DFT results

[r²SCAN+D3(BJ)] C₄O₂S₄ (space group P2₁/c, no. 14), 1 GPa: average volume per atom = 15.6 Å³ per atom; vs measured: C4O2S4 (P21/c) at ambient pressure: volume = 17.27 Å³/atom (293 K, diffraction)
[r²SCAN] LuB12 (space group Fm-3m): E_form = -0.26 eV/atom
[r²SCAN] In₇P₂As₃Sb₂ (space group R3m, no. 160), uniaxial strain ∥ [0001]: +0.5%: avg. transverse strain εT = -0.112 %
[r²SCAN] Pb2NbIrO6 (space group Fm-3m) (remark: without LO-TO splitting): top zone-centre optical mode = 813 cm-1